Calculations on HfNb<sub>5</sub>N<sub>6</sub> in C2/m with SevenNet-0 (machine-learned potential) yield a lowest optical phonon at the zone centre (negative if imaginary) of 74.03 cm⁻¹.

Calculations on InGaPAs in R3m (+2.4% biaxial strain in the (0001) plane, other dimensions held) with LDA yield a lowest optical phonon at the zone centre (negative if imaginary) of 57.07 cm⁻¹.

With PET-MAD-S 1.6 (machine-learned potential), we obtain for GeScGaTe<sub>4</sub> in I-4m2 a lowest optical phonon at the zone centre (negative if imaginary) of -80.64 cm⁻¹.

With PBE, we obtain for NaNbS2 in P63/mmc (-2.4% biaxial strain in the (10-10) plane) a lowest optical phonon at the zone centre (negative if imaginary) of 58.05 cm⁻¹.

Calculations on InGaAlAs<sub>3</sub> in Imm2 with PBEsol yield a lowest optical phonon at the zone centre (negative if imaginary) of 56.40 cm⁻¹.

With revPBE, we obtain for a two-dimensional crystal of Al<sub>2</sub>SeS (ε<sub>biax</sub> = +1% in plane) a lowest optical phonon at the zone centre (negative if imaginary) of 72.92 cm⁻¹.

With LDA, we obtain for CuBe<sub>2</sub>As<sub>2</sub> in P-3m1 a lowest optical phonon at the zone centre (negative if imaginary) of 115.4 cm⁻¹.

With MACE-MPA-0 (machine-learned potential), we obtain for TiWAl<sub>10</sub> in P312 a lowest optical phonon at the zone centre (negative if imaginary) of 112.0 cm⁻¹.

Calculations on Sc<sub>2</sub>O<sub>3</sub> in R-3c (ε = -3% along [1-100], all other strain components zero) with PBEsol yield a lowest optical phonon at the zone centre (negative if imaginary) of 210.1 cm⁻¹.

Calculations on TaNb2P3 in P-3m1 with PET-OMAD-S (machine-learned potential) yield a lowest optical phonon at the zone centre (negative if imaginary) of -71.41 cm⁻¹.

With PBEsol, we obtain for GaAlN<sub>2</sub> in P3m1 ([1-100] axis strained uniaxially by +1%) a lowest optical phonon at the zone centre (negative if imaginary) of 180.9 cm⁻¹.

Calculations on anatase HfO<sub>2</sub> with LDA yield a lowest optical phonon at the zone centre (negative if imaginary) of 118.9 cm⁻¹.

With GFN1-xTB (tight binding), we obtain for Pb<sub>6</sub>ZnTe<sub>7</sub> in R-3m a lowest optical phonon at the zone centre (negative if imaginary) of 32.58 cm⁻¹.

Calculations on InS in P6<sub>3</sub>/mmc with PET-OMat-S+D3(BJ) (machine-learned potential) yield a lowest optical phonon at the zone centre (negative if imaginary) of 21.33 cm⁻¹.

With PBE, we obtain for Ga2S2Se in Imm2 (-1.2% biaxial strain in the (100) plane) a lowest optical phonon at the zone centre (negative if imaginary) of 43.26 cm⁻¹.

Calculations on AgCoAl in I4mm with r²SCAN yield a lowest optical phonon at the zone centre (negative if imaginary) of 134.6 cm⁻¹.

With PBEsol, we obtain for YSc<sub>2</sub>InN<sub>4</sub> in P4mm a lowest optical phonon at the zone centre (negative if imaginary) of 107.7 cm⁻¹.

Calculations on w-BN in P63mc (+1.5% biaxial strain in the (0001) plane, other dimensions held) with non-SCC DFTB (tight binding) yield a lowest optical phonon at the zone centre (negative if imaginary) of 457.4 cm⁻¹.

With PBEsol, we obtain for HfTaN2 in P-6m2 (at 6 GPa) a lowest optical phonon at the zone centre (negative if imaginary) of 123.7 cm⁻¹.

Calculations on Ti<sub>3</sub>AuC in Pm-3m with MACE-MPA-0 (machine-learned potential) yield a lowest optical phonon at the zone centre (negative if imaginary) of 84.03 cm⁻¹.

With MACE-MPA-0 (machine-learned potential), we obtain for HfGeSi<sub>2</sub>O<sub>8</sub> in P3m1 a lowest optical phonon at the zone centre (negative if imaginary) of -143.4 cm⁻¹.

Calculations on Mg<sub>2</sub>AlTaO<sub>6</sub> in P4/mmm with MACE-MPA-0+D3(BJ) (machine-learned potential) yield a lowest optical phonon at the zone centre (negative if imaginary) of -184.7 cm⁻¹.

With PW91, we obtain for fluorite-type CoSi2 in Fm-3m (at 12 GPa) a lowest optical phonon at the zone centre (negative if imaginary) of 359.8 cm⁻¹.

With PET-OMat-S (machine-learned potential), we obtain for KNaGe7 in P3m1 a lowest optical phonon at the zone centre (negative if imaginary) of 39.85 cm⁻¹.

With rigid-ion Morse (force field), we obtain for Ba2CaTi3O9 in Amm2 (remark: doubtful) a lowest optical phonon at the zone centre (negative if imaginary) of 82.23 cm⁻¹.

With PET-OMat-S (machine-learned potential), we obtain for RuIrSi<sub>4</sub> in P4/mmm a lowest optical phonon at the zone centre (negative if imaginary) of 110.5 cm⁻¹.

With LDA, we obtain for BaPb2Bi2 in P-3m1 a lowest optical phonon at the zone centre (negative if imaginary) of 28.08 cm⁻¹.

Calculations on trigonal Te in P3121 (-1% biaxial strain in the (0001) plane) with PET-MAD-S 1.6 (machine-learned potential) yield a lowest optical phonon at the zone centre (negative if imaginary) of 84.72 cm⁻¹.

As measured, WS2 (P63/mmc) has a refractive index of 3.75 (at 1550 nm, in the basal plane, spectroscopic ellipsometry). As measured, WS2 (3R, R3m) has an electronic permittivity of 19 (in the basal plane, 298 K, derived from reflectance at 0.83 um). Calculations on WS<sub>2</sub> in P6<sub>3</sub>/mmc with PBE+D3(BJ) yield a lowest optical phonon at the zone centre (negative if imaginary) of 30.13 cm⁻¹, a mean electronic relative permittivity of 11.61 and a long-wavelength refractive index (mean over directions) of 3.407.

Calculations on InAl<sub>2</sub>As<sub>3</sub> in P3m1 with r²SCAN yield a lowest optical phonon at the zone centre (negative if imaginary) of 51.43 cm⁻¹.

When LaAlO3 (perovskite, R-3c) is measured, the electronic permittivity is 4.51 (single crystal, FTIR reflectivity with factorized TO-LO fit). When LaAlO3 (phase not stated) is measured, the refractive index is 4.98 (at 299792 nm, at 1 THz). Calculations on LaAlO<sub>3</sub> in P3m1 with PBEsol yield a lowest optical phonon at the zone centre (negative if imaginary) of 109.5 cm⁻¹, a mean electronic relative permittivity of 4.672, a long-wavelength refractive index (mean over directions) of 2.162 and a birefringence (extraordinary less ordinary index) of -0.110.

Calculations on SnGe in P63mc (+2.4% uniaxial strain along [0001], other dimensions held) with GFN1-xTB (tight binding) yield a lowest optical phonon at the zone centre (negative if imaginary) of 34.21 cm⁻¹.